Simulation summary

compound & symmetry & system & experiment & theory & remark & result \\
\hline
Sn3SiO8 & P2/m & - & - & GW (G₀W₀@PBE) & - & calculated VBM–CBM gap 3.17 eV \\
HfMo2Cr & P2/m & - & - & SevenNet-0 (machine-learned potential) & doubtful: it relaxed to a cell whose proportions differ from the given one's by over 8% & volume 16.4 Å³ per atom \\
NaBiTi2O6 (bismuth sodium titanate) & P4mm, #99 & - & Bi0.5Na0.5TiO3 (rhombohedral perovskite, R3c): band gap 3.3 eV & r2SCAN0 & - & calculated E_g^dir 5.229 eV \\
ZrSn2S6 & - & 2D sheet, at the lattice parameters of ZrSn2Se6 & - & DFT (PBE) & - & conduction band minimum below the vacuum level 6.00 eV \\
FeSe & P4/nmm & - & volume 19.65 Å³/atom (293 K, diffraction) & DFT-LDA & doubtful & volume 17.4 Å³ per atom \\
Al3As2Sb & I-4m2 & - & - & PW91 & - & volume 25.5 Å³ per atom \\
WMoS2Se2 & P-6m2, #187 & (0001) in-plane biaxial strain of +3.6%, no out-of-plane cell relaxation & - & rev-vdW-DF2 & - & lowest q = 0 optical phonon frequency ν_opt (minus sign if imaginary) 18.79 cm⁻¹ \\
Fe4PtNi5 & P2/m, #10 & - & - & SevenNet-0 (machine-learned potential) & - & compression modulus 185 GPa \\
HfSSe & P3m1, #156 & (0001) in-plane biaxial strain of +2% & - & PBE+D3(BJ) & without LO-TO splitting & ω_max(Γ) 291 cm⁻¹ \\
ReCl6 (rhenium hexachloride) & R-3, #148 & at 4 GPa & - & rev-vdW-DF2 & - & electronic DOS in a window of about ±0.2 eV centered on the Fermi energy 0.607 states/eV per atom; spin polarization around the Fermi energy 40.88 %; max. atomic spin moment m_s 0.681 μB \\
GeBi4Te7 & P-3m1, #164 & - & band gap 0.21 eV (electrical resistivity) & HSE06 hybrid DFT & - & calculated E_g^dir 0.738 eV \\
hexagonal close-packed technetium & - & at 5 GPa & Tc (P63/mmc) at ambient pressure: volume 14.30 Å³/atom (diffraction) & DFT (PBEsol) & - & volume 13.8 Å³ per atom \\
TiSiC2 & P3m1, #156 & (0001) in-plane biaxial strain of -1% & - & PET-OMat-S (machine-learned potential) & - & volume 11.8 Å³ per atom \\
GeSi3O8 & Immm, #71 & (001) in-plane biaxial strain of +1.5% & - & PET-MAD-S 1.6 (machine-learned potential) & - & energy difference ΔE with respect to the unstrained lattice 9.034 meV atom⁻¹; direction-averaged in-plane stress σ_ip (positive for tension) 11.39 GPa \\
Ag2Nb2O3Se3 & R3, #146 & at 4 GPa & - & SevenNet-0 (machine-learned potential) & - & volume 16.9 Å³ per atom \\
Ag4Cu5Sn2Sb & Cm, #8 & (001) in-plane biaxial strain of -4.5%, no out-of-plane cell relaxation & - & PET-MAD-S 1.6 (machine-learned potential) & doubtful: it relaxed to a cell whose proportions differ from the given one's by over 8% & energy difference ΔE with respect to the unstrained lattice 49.47 meV atom⁻¹; direction-averaged in-plane stress σ_ip (positive for tension) -12.04 GPa \\
SrAu2 & P6/mmm, #191 & (0001) in-plane biaxial strain of -1% & - & r2SCAN meta-GGA & without LO-TO splitting & ω_max(Γ) 130 cm⁻¹ \\
Na4FeO3 & Cc, #9 & NSP calculation & - & DFT (PBEsol) & - & calculated VBM–CBM gap 0.00 eV \\
Mn3AlC & Pm-3m, #221 & ferromagnetic & Mn3AlC (perovskite type, Pm-3m): ordered moment 1.25 μB (for Mn) & rSCAN & - & electronic DOS in a window of about ±0.4 eV centered on the Fermi energy 0.729 states/eV per atom; spin polarization around the Fermi energy -38.15 %; max. atomic spin moment m_s 2.245 μB \\
monoclinic NaOH & P21/m & +2% biaxial strain in the (001) plane & - & HSE06 hybrid DFT & - & calculated E_g^dir 4.767 eV \\
Cu3Al5 & Pmm2, #25 & under uniaxial strain of -2.25% in the [001] direction & - & DFT (PBE) & - & volume 14.4 Å³ per atom \\
NiAg2Hg & C2/m & - & - & DFT (PBE) & - & shortest center-to-vertex distance in the Hg coordination polyhedron 2.800 angstrom; maximum first-shell Hg–neighbour separation r_max 3.018 angstrom \\
Rb6Mn2O5 & C2/m, #12 & - & - & PBE+U & - & unit cell dimension a 7.123 angstrom; b 12.48 angstrom; lattice parameter c 7.146 angstrom; cell angle beta (conventional cell) 91.60 ° \\
MgY4ScRh2 & R-3m, #166 & - & - & optB88-vdW & doubtful: it includes the strain energy of another functional's geometry & ΔH_f -0.34 eV atom⁻¹ \\
GeSi7 & Amm2 & at 1.5 GPa & - & GLLB-SC & - & calculated E_g^dir 0.984 eV \\
Cu3S2Se & P3m1, #156 & at 3 GPa & - & DFT (PBEsol) & - & unit cell dimension a 3.643 angstrom; lattice parameter c 8.992 angstrom; density 5.363 g/cm³; mean nearest-neighbour distance 2.208 angstrom; mean distance between the copper site and the 4 closest atoms 2.240 angstrom \\
Pb3Se2Te & P-3m1 & +1.5% biaxial strain in the (0001) plane & - & GFN1-xTB (tight binding) & - & lowest q = 0 optical phonon frequency ν_opt (minus sign if imaginary) -65.56 cm⁻¹ \\
HfNb3N4 & Pm-3m & - & - & DFT (PBEsol) & - & density 9.959 g/cm³; mean nearest-neighbour distance 2.203 angstrom; unit cell dimension a 4.407 angstrom; mean distance between the niobium site and the 6 closest atoms 2.203 angstrom \\
Ti2NbVO8 & Cm & +1% biaxial strain in the (001) plane & - & PET-OMat-S+D3(BJ) (machine-learned potential) & - & energy difference ΔE with respect to the unstrained lattice 2.541 meV atom⁻¹; direction-averaged in-plane stress σ_ip (positive for tension) 3.170 GPa \\
TiMoSi4 & Amm2, #38 & - & - & DFT (PBEsol) & - & unit cell dimension a 3.574 angstrom; b 3.454 angstrom; lattice parameter c 13.46 angstrom; density 5.120 g/cm³; mean nearest-neighbour distance 2.488 angstrom; shortest center-to-vertex distance in the Si coordination polyhedron 2.414 angstrom \\
magnesiochromite (magnesium chromite) & - & at the lattice parameters of MgTi2O4 & unstrained MgCr2O4 (spinel, Fd-3m): bulk modulus 189 GPa & DFT (PBEsol) & - & compression modulus 158 GPa \\
In3GaS4 & I422, #97 & - & - & PET-MAD-S 1.6 (machine-learned potential) & - & volume 24.5 Å³ per atom \\